Simulation summary

With LDA, we obtain for AgCu₂Au (P4/mmm, No. 123) a θ_D from elastic constants of 259.2 K.

With HSE06, we obtain for B₂Al₄N₅As (P3m1, No. 156) an average DOS within approximately ±0.4 eV of the Fermi level of 0.061 states/eV per atom.

Calculations on Ni₁₅CoFe₄ (P4/mmm, No. 123) with PBEsol yield a unit cell dimension a of 3.480 Å, a lattice parameter c of 17.47 Å, a volumetric mass density of 9.128 g/cm^3, a nearest-neighbor distance averaged over all atoms of 2.459 Å, a min. Ni–1NN distance of 2.456 Å and a maximum first-shell bond length around nickel of 2.469 Å.

With SevenNet-l3i5 (machine-learned potential), we obtain for Ti₅Co₆Ir (Cmmm, No. 65) a wavenumber of the lowest-lying optical phonon at the Brillouin zone centre (negative if imaginary) of 69.61 1/cm.

Experimentally, unstrained PdTe2 (P-3m1) has a volume of 23.90 Å³/atom (113 K, diffraction). With PET-OMat-S (machine-learned potential), we obtain for merenskyite (PdTe₂) ((101̄0)-plane biaxial strain: -3%) a cell volume per atom of 24.5 Å³ per atom.

Calculations on Ni₂PdTa (P4/mmm, No. 123) with PET-OMat-S (machine-learned potential) yield a Voigt–Reuss–Hill shear modulus of 45.01 GPa, a modulus of elasticity (Hill average) of 125.6 GPa, a stiffness matrix element C11 of 264.2 GPa, a stiffness matrix element C12 of 154.2 GPa, a stiffness matrix element C13 of 182.5 GPa and a stiffness matrix element C33 of 226.7 GPa.

With r2SCAN, we obtain for RuRh4Ni5 (P3m1) a magnetization M of 0.55 μ_B/atom.

Calculations on AuCaAs (P6̄m2, No. 187) with LDA yield a cell volume per atom of 21.5 Å³ per atom.

Calculations on CH₄N₂Se (Pmc2₁, No. 26) (+1.8% [100]/[001] shear strain) with PET-OMat-S+D3(BJ) (machine-learned potential) yield an E_strained − E_unstrained of 0.025 meV/atom and a shear stress σ_s of 0.030 GPa.

With PBEsol, we obtain for Y₄GeBiSe₂ (Imma, No. 74) (Imma ordering, 46% unlike pairs) an average DOS within approximately ±0.4 eV of the Fermi level of 0.288 states/eV per atom and an energy relative to the ordered P2/m structure of 0.717 meV/atom.

Calculations on C14H8Se2 (P21/c) (+1% biaxial strain in the (100) plane) with HSE06+D3(BJ) yield an effective mass of electrons of 2.02 m_e.

With r2SCAN, we obtain for Ga₃Zn₃Hf (R3̄m, No. 166) (-1.5% biaxial strain parallel to (0001), zero out-of-plane strain) a calculated band gap of 0.00 eV.

With PBEsol, we obtain for Ni₂SiO₄ (Fd3̄m, No. 227) ((001)-plane biaxial strain: +1%) a calculated band gap of 0.76 eV.

As measured, NiO (R-3m) has a band gap of 4.0 eV (powder, O K-edge x-ray emission and absorption). Calculations on NiO (R3̄m, No. 166) with HSE06 yield a calculated band gap of 4.65 eV.

With PET-OMat-S (machine-learned potential), we obtain for NiPd₂TiGe₂ (P4̄m2, No. 115) a stiffness matrix element C11 of 121.1 GPa, a stiffness matrix element C12 of 138.4 GPa, a stiffness matrix element C13 of 128.8 GPa, a stiffness matrix element C33 of 213.2 GPa and a stiffness matrix element C44 of -70.39 GPa.

With GFN1-xTB (tight binding), we obtain for SnGe₄Si₇ (Cm, No. 8) a Voigt–Reuss–Hill shear modulus of 35.95 GPa, a modulus of elasticity (Hill average) of 93.21 GPa, a ν (Hill average) of 0.296, an empirically predicted hardness H_V of 5.429 GPa and a v_L (polycrystal) of 5.903 km s⁻¹.

Calculations on PdCo₃ (Pmmn, No. 59) with MS-PBEl yield an average DOS within approximately ±0.2 eV of the Fermi level of 0.573 states/eV per atom, a spin polarisation of the electronic states near the Fermi level of -56.44 % and a largest single-site spin moment (m_max) of 1.952 Bohr magnetons.

Calculations on AgAlSe2 (P-4m2) (+3% biaxial strain in the (001) plane) with r2SCAN yield a median optical transition energy of 5.747 eV, an E_strained − E_unstrained of 8.564 meV/atom and an average of the two in-plane principal stresses (tension taken as positive) of 1.839 GPa.

Calculations on ReBaF₆ (R3̄, No. 148) with HSE06 yield a magnetization M of 0.38 μ_B/atom.

With r2SCAN, we obtain for PtIr (Pm3̄m, No. 221) a cell volume per atom of 15.1 Å³ per atom.

Calculations on Al₃Ir₂RuSc₃ (P6̄2m, No. 189) ([0001] axis strained uniaxially by -3.6%) with LAK yield a calculated band gap of 0.00 eV.

Calculations on Zr4Rh4SbAs3 (P-43m) (-2.25% uniaxial strain along [001], other dimensions held) with HSE06 (remark: doubtful) yield an effective mass of electrons of 0.33 m_e.

With rVV10, we obtain for C₁₈H₁₂ClN₃O₃ (P1̄, No. 2) a maximum first-shell bond length around chlorine of 1.765 Å.

Calculations on C4H20Cl6Ir2O6 (P-1) with HSE06+D3 yield a maximum first-shell bond length around iridium of 2.621 Å.